DFT results

Within DFT (PBEsol), FeRuPt4Ni4 (P4mm) (-0.75% biaxial strain in the (110) plane) is found to have an average volume per atom of 13 Å³ per atom. Within PBEsol+D3, wurtzite ZnTe (P6₃mc, No. 186) is found to have a theoretical band gap E_g of 1.4 eV. Measurements on ZnTe (P63mc) find a band gap of 2.3 eV (nanostructure, micro-photoluminescence of single nanowires at room temperature). Within DFT-LDA, elpasolite Cs₂NaYBr₆ (Fm3̄m, No. 225) ((001)-plane biaxial strain: +1.6%) is found to have a total energy per atom referenced to zero strain of 2.550 meV/atom and an average in-plane normal stress (+ tensile, − compressive) of 0.794 GPa. Within r2SCAN meta-GGA, Re5Ag3 (Cmm2) is found to have a density ρ of 16.57 g/cm³, a mean nearest-neighbor separation of 2.656 Å, a cell length a of 2.874 Å, a length of lattice vector b of 4.559 Å, a lattice constant c of 19.19 Å and a mean Re-site bond distance (CN = 14) of 2.901 Å. CO₂ phase III (P = 2 GPa) was studied in rVV10, where its average volume per atom equals 12 Å³ per atom. When CO2 (Pa-3) at ambient pressure is measured, the volume is 14.82 Å³/atom (150 K, diffraction). ordered MgHf₀.₅Zr₀.₅IrGa (P4̄m2, No. 115) was studied in PET-OMat-S (machine-learned potential), where its lowest zone-center optical phonon frequency (negative if imaginary) equals 19.04 cm-1. YMnPdGe2 (I-4m2) was studied in GAM, where its net spin moment equals 0.8 μ_B/atom. Within PET-OMat-S (machine-learned potential), ZrTiSi (I4/mmm, No. 139) is found to have an average volume per atom of 18 Å³ per atom. CdIn₂SiO₆ (R3, No. 146) (uniaxially strained by +4.5% along [0001], zero transverse strain) was studied in HSE06 hybrid DFT, where its theoretical band gap E_g equals 2.7 eV. Within r2SCAN meta-GGA, Nb₂Os₃Sn₂ (R3m, No. 160) (-3% [0001] uniaxial strain) is found to have a cell length a of 4.505 Å, a lattice constant c of 21.05 Å, a density ρ of 13.39 g/cm³, a mean nearest-neighbor separation of 2.639 Å, a shortest Sn nearest-neighbour distance of 2.617 Å and a maximum first-shell Sn–neighbour separation r_max of 3.318 Å. BiS₂ (C2/c, No. 15) was studied in SevenNet-l3i5 (machine-learned potential), where its formation energy per atom equals -0.2 eV atom⁻¹. ordered PbMg₀.₅Zn₀.₅Se₂ (Pm, No. 6) was studied in TASK, where its hole effective mass (harmonic mean over directions) equals 0.746 m₀. TaOBr₃ (Aem2, No. 39) was studied in rev-vdW-DF2, where its formation energy per atom equals -1.6 eV atom⁻¹. TiW2 (P63/mmc) was studied in HSE06 hybrid DFT, where its density of states N(E) averaged over approximately E_F ± 0.4 eV equals 0.381 states/eV per atom. hexagonal InGaO₃ (P6₃/mmc, No. 194) (at the lattice parameters of InAlO₃) was studied in DFT (PBEsol), where its G_VRH equals 79.55 GPa, its Young's modulus E in the Hill approximation equals 214.8 GPa, its C11 equals 336.3 GPa, its C12 equals 214.5 GPa and its C13 equals 176.4 GPa. Within HSE06+BSE, COSe (R3m, No. 160) (under biaxial strain of +4.5% in the (101̄0) plane, other dimensions fixed) is found to have a lowest direct exciton binding energy of 3.931 eV and an energy of the lowest optically active exciton of 3.838 eV. Within MACE-MPA-0 (machine-learned potential), Hf₂Zr₄FeSn₂ (Amm2, No. 38) (remark: doubtful: it relaxed to a cell whose proportions differ from the given one's by over 8%) is found to have a formation energy per atom of -0.4 eV atom⁻¹. Within r2SCAN meta-GGA, K₃BBi₂ (C2/c, No. 15) is found to have a formation energy per atom of -0.2 eV atom⁻¹. LiS8 (Cm) was studied in HSE06 hybrid DFT (remark: doubtful: it includes the strain energy of another functional's geometry), where its formation energy per atom equals 0.0 eV atom⁻¹. CSe₂ (Cmce, No. 64) was studied in PET-OMat-S+D3(BJ) (machine-learned potential) (remark: doubtful: it relaxed to a cell whose proportions differ from the given one's by over 8%), where its average volume per atom equals 28 Å³ per atom. Co₂AgCu (R3̄m, No. 166) (moments alternating up-down-up-down) was studied in MS-B86bl, where its net spin moment equals 0.0 μ_B/atom. MoRuCoAl₉ (R3, No. 146) was studied in SOGGA, where its theoretical band gap E_g equals 0.0 eV. Within DFT (PBEsol), NaGaSi (P4/nmm, No. 129) (remark: doubtful) is found to have a density of states N(E) averaged over approximately E_F ± 0.2 eV of 0.128 states/eV per atom. Within B1WC, SiBiSe₃ (R3̄, No. 148) is found to have a theoretical band gap E_g of 1.5 eV.